{"formula": "Bi6WO12", "sg": "R-3", "xc": "hybrid DFT (HSE06)", "calculated smallest direct gap [eV]": 3.67, "calculated band gap with SOC [eV]": 2.82}
{"formula": "Mg2Ge2As3P", "sg": "C2", "xc": "r2SCAN+rVV10", "mass density [g/cm3]": 3.93, "decomposition energy ΔEd (compound minus competing phases) [meV/atom]": 17, "cohesive energy per atom [eV per atom]": 3.42}
{"formula": "TaVO5", "sg": "Pnma", "xc": "r2SCAN+U", "modulus of elasticity in shear [GPa]": 47, "elastic modulus (E) [GPa]": 126}
{"formula": "MnCo5Al4", "sg": "R-3m", "xc": "DFT (r2SCAN)", "modulus of elasticity in shear [GPa]": 115, "elastic modulus (E) [GPa]": 288}
{"formula": "AlTi7N8", "sg": "Fm-3m", "case": "(100) surface", "xc": "RPA, on RPBE's structures", "CO adsorption energy E_ads calculated within the random-phase approximation (RPA) [eV]": -0.51}
{"formula": "Zr4CuGe (110) surface", "sg": "I422", "xc": "DFT (r2SCAN)", "specific surface energy [J/m2]": 1.9}
{"formula": "defect chalcopyrite mercury gallium sulfide", "xc": "r2SCAN+rVV10", "formation enthalpy [eV per atom]": -0.7}
{"formula": "Er2MgSe4", "sg": "Fd-3m", "xc": "r2SCAN+rVV10", "average volume per atom [Å^3/atom]": 27}
{"formula": "MgZnTeSe", "sg": "R3m", "case": "Vac(Se)^0", "xc": "r2SCAN+rVV10", "M_tot(with vacancy) − M_tot(pristine) [μB]": 0.00}
{"formula": "ottemannite ditin trisulfide", "sg": "Pnma", "xc": "HSE06+D3", "calculated E_gap [eV]": 1.1, "experiment": "band gap 1.1 eV (single crystal, XPS and inverse photoemission)"}
{"formula": "Ag8Al8OS15", "sg": "C2", "xc": "G0W0 with spin-orbit coupling", "calculated E_gap [eV]": 3.1}
{"formula": "Sc2SbTe", "sg": "P63/mmc", "case": "(10-10) surface", "xc": "RPBE", "*CO adsorption energy ΔE from RPBE [eV]": -0.72}
{"formula": "K2Ag2SnSe4", "sg": "P2/c", "xc": "r2SCAN+rVV10", "modulus of elasticity in shear [GPa]": 11, "elastic modulus (E) [GPa]": 30}
{"formula": "hexagonal Ga2S3", "sg": "P61", "case": "As on S's site", "xc": "r2SCAN, against HSE06's band edges", "donor level below the CBM [eV]": 1.92, "acceptor level position above Ev [eV]": 2.08, "deepest defect energy level (above the VBM or below the CBM, whichever is closer) [eV]": 1.01}
{"formula": "La2ZrO5", "sg": "Pnma", "xc": "DFT (r2SCAN)", "crystal elongation from the Wulff construction": 1.04, "equilibrium crystal shape (ECS) flatness": 1.11, "largest {hkl} Wulff area fraction [%]": 46, "area-weighted mean surface energy from the Wulff construction [J/m2]": 0.954, "energy of formation for a particle 5 nanometres in size [eV per atom]": -3.618, "Wulff shape sphericity Ψ": 0.89}
{"formula": "WTe3O12", "sg": "P-1", "xc": "hybrid DFT (HSE06)", "average volume per atom [Å^3/atom]": 12}